Calculated properties

1. RbNiInBr₆ (rubidium nickel indium bromide) (P312): r²SCAN+U+rVV10 μ0M 0.078 T
2. CsCuMnBr₆ (cesium copper manganese bromide) (P1): r²SCAN+U+rVV10 μ0M 0.13 T
3. Ba-In-Al compound Ba₈InAl₂ (Immm): r²SCAN μ0M 0.027 T, spin polarization of the density of states at the Fermi level 26 %
4. Y-Co-Sn compound Y₃CoSn₂ (Pnma): r²SCAN μ0M 0.026 T, spin polarization of the density of states at the Fermi level -23 %
5. Nb6PdGa (Pm-3): r²SCAN μ0M 0.14 T, spin polarization of the density of states at the Fermi level 16 %
6. Mn-Au-Sn compound MnAuSn (F4̄3m): r²SCAN μ0M 0.77 T, spin polarization of the density of states at the Fermi level 25 % [experiment: saturation moment per atom = 1.267 μB (saturation magnetisation)]
7. Sc-Fe-Co compound Sc₂FeCo₃ (P6₃/mmc): r²SCAN μ0M 0.79 T, spin polarization of the density of states at the Fermi level -55 %
8. Ni-Rh-Ir compound NiRh₂Ir₃ (C2/c): r²SCAN μ0M 0.20 T, spin polarization of the density of states at the Fermi level 8 %